First-principles data

Ca2SbBr in No. 187 was studied in HSE06@PBE, where its theoretical band gap equals 1.96 eV.

Within PBE+D3(BJ), 1T-HfS2 in P-3m1 is found to have a theoretical band gap of 0.85 eV. Experiment gives it a band gap of 1.9 eV.

Within DFT-PBE, the (110) facet of bct tin in No. 139 (20.1 Å thick film) is found to have a theoretical band gap of 0.00 eV. Measurements on bulk Sn (α (gray tin)) find a band gap of 0.0 eV.

Within DFT-PBEsol, the (100) facet of K2HgO2 in No. 139 (5.8 Å thick film) is found to have a theoretical band gap of 0.57 eV.

The (11-20) facet of ordered MgS0.5Te0.5 in No. 156 (6.4 Å thick film) was studied in DFT-PBEsol, where its theoretical band gap equals 2.58 eV.

The (101) facet of zirconium dioxide in No. 137 (8.8 Å thick film) was studied in HSE06@PBE, where its theoretical band gap equals 5.75 eV. In experiments on bulk ZrO2 (tetragonal, P42/nmc), the band gap is 5.8 eV.

Within AM05, Cu3Zr2Zn in No. 164 is found to have a theoretical band gap of 0.00 eV.

Within optB88-vdW, the (100) facet of ordered TiSi1.5Ge0.5 in No. 5 (8.5 Å thick film) is found to have a theoretical band gap of 0.00 eV.

Within DFT-r2SCAN, CdHg4Se4Te in No. 44 is found to have a theoretical band gap of 0.00 eV.

The (100) facet of niobium dioxide in No. 12 (18.4 Å thick film) was studied in DFT-PBEsol, where its theoretical band gap equals 0.00 eV. As measured, bulk NbO2 (I41/a) has a band gap of 0.88 eV.

Within PBE+D3(BJ), KNaBaSnO4 in No. 2 is found to have a theoretical band gap of 1.58 eV.

The (010) facet of In2AlP3 in No. 44 (6.1 Å thick film) was studied in HSE06@PBE, where its theoretical band gap equals 1.24 eV.

Within PBE0@PBE, wurtzite AlP in P63mc is found to have a theoretical band gap of 3.33 eV. In experiments on AlP (F-43m), the band gap is 2.49 eV (300 K, indirect).

Within PBE0, ordered Zn0.5Cd0.5As2 in No. 22 is found to have a theoretical band gap of 1.91 eV.

Within DFT (LDA), Y3InP2N2 in No. 123 is found to have a theoretical band gap of 0.00 eV.

A (100) film of W4Mo (about 13 Å thick ({211} on the underlying cubic axes), with Nb for the outermost W) was studied in DFT-PBE, where its theoretical band gap equals 0.00 eV.

cubic boron arsenide in No. 216 was studied in DFT-r2SCAN, where its theoretical band gap equals 1.37 eV. When it is measured, the band gap is 1.83 eV (zincblende, single crystal, UV-Vis transmission).

Mg4Sn2SiGeN8 in No. 1 was studied in HSE06@PBE, where its theoretical band gap equals 3.28 eV.

Within DFT-r2SCAN, SnSi4C5 in Cm is found to have a theoretical band gap of 1.35 eV.

ε-nickel nitride was studied in DFT-PBEsol, where its theoretical band gap equals 0.00 eV.

Within DFT-PBE, CaCd2As2 in No. 164 is found to have a theoretical band gap of 0.18 eV.

Within HSE06+D3(BJ), the (0001) facet of trigonal tellurium in No. 152 (5.9 Å thick film) is found to have a theoretical band gap of 0.88 eV. Experiment gives bulk Te (P3121) a band gap of 0.32 eV (300 K, direct).

Within PBEsol+D3(BJ), HgInAlO4 in No. 160 is found to have a theoretical band gap of 0.16 eV.

Within DFT-PBE, a (010) film of Zn2Al3 (~14 Å thick ({110} of the parent cubic lattice), outermost Al replaced by Ga) is found to have a theoretical band gap of 0.00 eV.